Computed values

Compound	Symmetry	System	Method	Calculated energy band gap [eV]	observed
KSc2NbO6	C2/m	-	HSE06 hybrid DFT	4.94	-
Cu2 Ta3	#139	on the lattice of V3Cu2	HSE12s	0.00	-
ZnIn4Sb4S	R3m	-	optB88-vdW	0.00	-
As1 Cd4 Cs2 K2 P3	#8	-	CAM-B3LYP	3.07	-
CsCdP	P4/nmm	-	HSE06 hybrid DFT	1.13	-
tin(IV) oxide	#61	+1.5% biaxial strain in the (001) plane	r2SCAN+rVV10	1.38	unstrained SnO2 (tetragonal, P42/mnm): band gap = 3.54 eV (300 K)
Nb2N2SO	P-1	-	HSE06 hybrid DFT	1.06	-
Ge3 Se6 Sn2	#5	-	HSE03	0.00	-
TaNb5As2P4	Imm2	-3% biaxial strain in the (001) plane, other dimensions held	vdW-DF3-opt2	0.00	-
VGeSb	I4mm	-	HSE06 hybrid DFT	0.00	-
iridium tribromide	#12	-	SOGGA11-X	4.89	-
Ag1 Ga1 Hg2 S4	#121	+1% biaxial strain in the (001) plane	HISS+SOC	1.70	-
hexagonal cadmium(II) telluride	-	at 8 GPa	HSEsol	2.01	CdTe (P63mc): band gap = 1.47 eV (film, UV-Vis absorption)
C1 N1 Nb1 Ru1	#38	-	r2SCAN+SOC	0.00	-
arsenious sulfide	#62	-	DFT-LDA	1.02	As2S3 (amorphous): optical gap = 2.35 eV
C2BiO3	C2/m	-	GW (G0W0@r2SCAN)	4.16	-
NbRhSi	F-43m	-	M08-SO	3.54	-
Al1 As1 B3 N3	#8	-	r2SCAN meta-GGA	0.00	-
Ta4 W1	#166	-	OFR2	0.00	-
As2 Cu4 Sr1	#166	-	TM	0.00	-
Ag1 Ga2 Li1 S4	#121	+2.4% biaxial strain in the (001) plane, other dimensions held	HISS	2.94	-
AuCu	P-6m2	-	HSE03	0.00	-
Sn5Pb3O12	P1	-	r2SCAN+rVV10	0.53	-
Ni2 Ti1	#63	+1% uniaxial strain along [010]	r2SCAN+rVV10	0.00	-